First-principles data

r2SCAN run on Pt2CuZn (space group Cmmm) finished: density of states within about 0.2 eV of the Fermi level = 0.364 states/eV per atom, mean Fermi velocity = 7.082 10⁵ m/s, Drude plasma energy (mean over directions) = 6.584 eV, resistivity times mean free path, ρλ (mean over directions) = 9.523 10⁻¹⁶ Ω m²
r2SCAN run on CaIrCu (space group Imma) finished: density of states within about 0.2 eV of the Fermi level = 0.749 states/eV per atom, Drude plasma energy (mean over directions) = 3.675 eV, resistivity times mean free path, ρλ (mean over directions) = 13.85 10⁻¹⁶ Ω m²
optB88-vdW run on PbTi2O5 (space group Pmmn) finished: volume = 13.5 Å³ per atom
PBEsol run on Mg2ZnO3 (space group Immm) finished: volume = 10.5 Å³ per atom
MS-PBEl run on W2IrRu (space group P4/mmm) finished: volume = 14.7 Å³ per atom
PET-OMat-S+D3(BJ) (machine-learned potential) run on SiF4 (space group I-43m), at 8 GPa finished: lowest optical phonon at the zone centre (negative if imaginary) = 219.9 cm⁻¹
r2SCAN run on Al2B (space group P-3m1) finished: resistivity times mean free path, ρλ (along c) = 8.105 10⁻¹⁶ Ω m²
HSEsol run on alpha-Co (space group P6_3/mmc) finished: magnetic moment = 1.86 μB per atom; vs experiment: saturation moment per atom 1.72 μB (single crystal, Magnetization curves down to 2.4 K)